First-principles data

At the LDA level, Sc2S2Se [Immm, orthorhombic] shows a bulk modulus of 63 GPa.
According to PET-MAD-S 1.6 (machine-learned potential), Sc4YAl3N8 [R3m] has a formation energy of -1.8 eV per atom.
According to HISS, LaYV2O8 [I-4, tetragonal] (-2% equibiaxial strain in (100)) has a calculated band gap of 5.1 eV.
At the PBEsol level, Ag3NbSe2Te2 [Cmm2, orthorhombic] (remark: doubtful) shows a mean electron effective mass of 1.00 electron masses.
According to r2SCAN-L, CdSi [Cmcm, orthorhombic] has a volume of 23 Å³ per atom.
As measured, GaAl2N3 (alloy, P63mc) has a refractive index of 2.176 (film, in the basal plane, prism coupling at 632.8 nm). At the HSE06+BSE level, GaAl2N3 [Imm2] (at 3 GPa) shows a refractive index at 589 nm with excitons of 2.291.
When ZrSSe (alloy, P-3m1) is measured, the band gap is 1.32 eV (optical absorption). At the WC level, ZrSSe [R-3m, rhombohedral] shows a calculated band gap of 0.5 eV.
At the PBEsol level, Na3ReO4 [I-42m, tetragonal] shows a lowest optical phonon at the zone centre (negative if imaginary) of 99.46 cm⁻¹, a mean electronic relative permittivity of 3.485 and a long-wavelength refractive index (mean over directions) of 1.867.
According to LDA, CaLaPdGa [F-43m] has a volume of 23 Å³ per atom.
At the PBEsol level, Al3P2As [Pmm2, orthorhombic] shows a bulk modulus of 82 GPa.
At the optB88-vdW level, IrPdCuGa [F-43m, cubic] shows a lowest optical phonon at the zone centre (negative if imaginary) of 135.3 cm⁻¹.
At the vdW-DF3-opt2 level, Cd4S2SeTe [I-42m, tetragonal] shows a hole mass (harmonic mean over directions) of 0.153 m_e.